Simulation summary

[PBEsol] YRu3Si2 [P6/mmm], -2% biaxial strain in the (10-10) plane: mean atomic volume = 15.4 A^3/atom
[HSE06] Hg2Zn5S7 [I-4m2]: mean atomic volume = 21.5 A^3/atom
[PBEsol] HfTi3SiC2 [Cmcm]: mean atomic volume = 13.1 A^3/atom
[PBEsol] CoAg [R-3m], at 8 gigapascals: mean atomic volume = 13.1 A^3/atom
[MACE-MPA-0 (machine-learned potential)] PtCoCu2Al6 [P3m1]: mean atomic volume = 14.8 A^3/atom
[GAM] TiNi5Cu2 [I4/mmm], (001)-plane biaxial strain: +0.8%: mean atomic volume = 11.8 A^3/atom
[PET-MAD-S 1.6+D3(BJ) (machine-learned potential)] SnO [Pmn2_1]: mean atomic volume = 19.3 A^3/atom; vs experiment: SnO (P4/nmm): volume 18.13 Å³/atom (296 K, diffraction)
[PBEsol] rutile (TiO2): mean atomic volume = 10.3 A^3/atom; vs experiment: volume 10.39 Å³/atom (300 K, diffraction)